Na2BO2(OH) (Pnma): calculated and measured properties

Volume
- calculated, the RPA on the volume (on PBEsol's orbitals): 10.59 Å³/atom
- calculated, r2SCAN meta-GGA: 10.42 Å³/atom
- expt.: 10.67 Å³/atom (diffraction)